Within r²SCAN+U, FeRhO3 (R-3) is found to have an electron effective mass for density of states calculations of 11.80 mₑ, a smallest splitting between the lowest and next conduction bands near the conduction band minimum of 0.01 eV, a lightest principal electron mass of 4.44 mₑ, a maximum directional electron effective mass of 5.95 mₑ, an energy separation to the next conduction band at the CBM of 0.13 eV and a DOS effective mass md* for holes of 14.79 mₑ.
Within r2SCAN meta-GGA, YThC2 (R-3m) is found to have a maximum on-site magnetic moment of 0.34 Bohr magnetons, a Js of 0.15 T, a magnitude of the spin polarisation of the Fermi-level density of states of 84 % and an E(lowest non-FM order) − E(FM) of 13 meV per magnetic atom.
NbW2B4 (niobium tungsten boride) (No. 71) was studied in r2SCAN meta-GGA, where its crystallographic density Dx equals 12.14 g cm⁻³, its formation energy with respect to competing phases equals 7 meV/atom, its E_coh equals 7.25 eV/atom and its DOS(EF) equals 0.30 per eV per atom.
Within r2SCAN meta-GGA, the Mg-Ga-Pb compound Mg5Ga2Pb (No. 140) is found to have a V/N of 22 A^3/atom.
Within r²SCAN with spin-orbit coupling, AgScS2 (silver scandium sulfide) (No. 160) is found to have a r²SCAN spin-splitting energy ΔE at the VBM of 2 meV, a Rashba parameter at the VBM (r2SCAN) of 0.10 eV Å, a CBM spin splitting (r2SCAN) of 1 meV, a r2SCAN Rashba coefficient αR at the CBM of 0.03 eV Å and a valence-band-edge valley splitting calculated with r²SCAN of 0.000 meV.
Within GGA-PBE, the Mn-Pt-Au compound Mn2PtAu (No. 123) is found to have a maximum on-site magnetic moment of 3.81 Bohr magnetons, a Js of 0.00 T, a magnitude of the spin polarisation of the Fermi-level density of states of 0.0 % and an E(lowest non-FM order) − E(FM) of -187 meV per magnetic atom.
zinc hydroxide (No. 19) was studied in r²SCAN+rVV10, where its formation energy equals -1.3 eV/atom. In the lab, Zn(OH)2 (P212121) shows a formation enthalpy of -642 kJ/mol, or -1.33 eV/atom (298 K).
Within r²SCAN+rVV10, zinc blende indium arsenide (No. 216) is found to have a V/N of 28 A^3/atom. Experiment gives it a volume of 27.79 Å³/atom (diffraction).
Within r²SCAN+rVV10, TlScSe2 (thallium scandium selenide) (No. 194) is found to have a formation energy of -1.4 eV/atom.
the Ra-Sr-Bi compound Ra3SrBi2 (No. 71) was studied in PBEsol with the coupling to phonons, where its γ equals 15.74 mJ/(mol K²).
CdSbS3 (No. 2) was studied in r²SCAN+rVV10, where its crystallographic density Dx equals 4.67 g cm⁻³, its formation energy with respect to competing phases equals 110 meV/atom and its E_coh equals 3.02 eV/atom.
Within HSE06 hybrid DFT, lithium hexatitanate (No. 12) is found to have a V/N of 12 A^3/atom. In experiments on it, the volume is 12.32 Å³/atom (diffraction).
permingeatite (Cu3SbSe4) was studied in r²SCAN+rVV10, where its V/N equals 22 A^3/atom. Measurements on Cu3SbSe4 (I-42m) find a volume of 22.59 Å³/atom (diffraction).
Within HSE06 hybrid DFT, KFeSe2 (potassium iron selenide) (No. 12) is found to have a calculated smallest direct band-gap energy Eg,dir of 2.26 eV.
Within r²SCAN+rVV10, LiGa2Ge2 (lithium gallium germanide) (No. 156) is found to have a crystallographic density Dx of 5.02 g cm⁻³, an E_coh of 3.30 eV/atom and a DOS(EF) of 0.316 per eV per atom.
chromium phosphide (No. 187) was studied in r2SCAN meta-GGA, where its minimum over directions of the r2SCAN phonon-limited resistivity ρ at room temperature equals 21.26 μΩ·cm, its r2SCAN electrical resistivity anisotropy ratio (max/min) equals 1.02, its phonon-limited resistivity at 77 K from the Ziman formula (r2SCAN) equals 1.73 μΩ·cm, its temperature coefficient of resistivity (TCR) due to electron-phonon scattering at room temperature equals 0.41 % per K, its Drude momentum relaxation time at room temperature calculated with r²SCAN equals 12.0 fs and its unscreened plasma frequency ωp from the r²SCAN functional equals 4.37 eV.
Within HSE06 hybrid DFT, CaPb3Br8 (calcium lead bromide) (No. 215) is found to have a calculated smallest direct band-gap energy Eg,dir of 3.75 eV.
Within r2SCAN meta-GGA, tetragonal LaBiOS2 is found to have a net spin moment of 0.0 Bohr magnetons per atom.
Na2TeO4 (Pbam) was studied in GGA-PBEsol, where its formation energy equals -1.5 eV/atom. When Na2TeO4 (phase not stated) is measured, the formation enthalpy is -1309 kJ/mol.
Within r2SCAN meta-GGA, LiCuHfSe2S (No. 63) is found to have a mean effective mass m* of the heavier charge carrier of 0.59 mₑ.
NaGeBr3 (No. 161) was studied in PBEsol, for one domain at 0 K, where its magnitude of d33 along [001] equals 113.3 pC/N.
YSnTe2Se2 (P4/nmm) was studied in a learned potential, on a structure that the potential relaxed and DFT didn't, where its volume after relaxation with a machine-learning interatomic potential instead of DFT equals 26.60 A^3/atom, its formation energy from a machine-learning potential on its own relaxed structure without DFT relaxation equals -0.999 eV/atom and its MLP-predicted formation energy with respect to competing phases for a structure relaxed by the MLP only, without DFT equals 52 meV/atom.
Tl3(TeO3)F (No. 146) was studied in r2SCAN meta-GGA, where its electronic part of the relative permittivity at the r²SCAN level equals 4.89.
Within r2SCAN meta-GGA, the Ba-Sn compound Ba2Sn (No. 62) is found to have a V/N of 44 A^3/atom.
Within scattering in proportion to the density of states in r²SCAN with spin-orbit coupling, Mg5SiSb2 (No. 166) (temperature: 300, doping: 20) is found to have a thermopower at room temperature for electron doping of 10²⁰ cm⁻³ in the DOS scattering model of -36 μV K⁻¹ and a thermoelectric power for 10²⁰ holes/cm³ at room temperature in the DOS scattering model of 21 μV K⁻¹.
Within r2SCAN meta-GGA, Si3P2 (No. 12) is found to have a crystallographic density Dx of 2.22 g cm⁻³, a formation energy with respect to competing phases of 36 meV/atom and an E_coh of 4.26 eV/atom.
Tl3InBrCl3 (No. 160) was studied in r²SCAN+rVV10, where its lowest zone-center optical phonon frequency equals 25 cm^-1, its highest phonon frequency at Γ with the non-analytical term correction equals 163 cm^-1 and its average polar-mode frequency ⟨ω⟩ equals 29 cm^-1.
Within r2SCAN meta-GGA, Sm2CuCoO6 (R-3) (remark: 4f moments left out) is found to have a maximum on-site magnetic moment of 0.85 Bohr magnetons, a Js of 0.22 T and an E(lowest non-FM order) − E(FM) of 48 meV per magnetic atom.
Within r²SCAN+rVV10, MgZn2-type ScRu2 is found to have a net transport spin polarization along the majority-spin direction of 0.0 %, a root-mean-square Fermi speed ⟨v_F²⟩^(1/2) of 3.17 10⁵ m/s, an ωp,min over all directions of 3.54 eV, a resistivity scaling figure of merit ρ0 × λ of 10.3 10⁻¹⁶ Ω m², a resistivity–mean free path product along the most favorable axis of 6.6 10⁻¹⁶ Ω m² and a ρ0λ along the worst transport axis of 14.4 10⁻¹⁶ Ω m².
Within anisotropic Eliashberg theory in PBEsol, BaC (barium carbide) (No. 12) is found to have an anisotropic Eliashberg Tc of 0.0 K.
BaTlPbH (barium thallium lead hydride) (No. 156) was studied in HSE06 hybrid DFT, where its formation energy equals -0.4 eV/atom.
Within derived from harmonic phonons (r²SCAN+U, with PBEsol+U's Born charges), Li5VOF5 (P4/mmm) is found to have a harmonic volumetric phonon heat capacity ρc_v at 298 K calculated with r²SCAN+U of 3.91 MJ/(m³·K).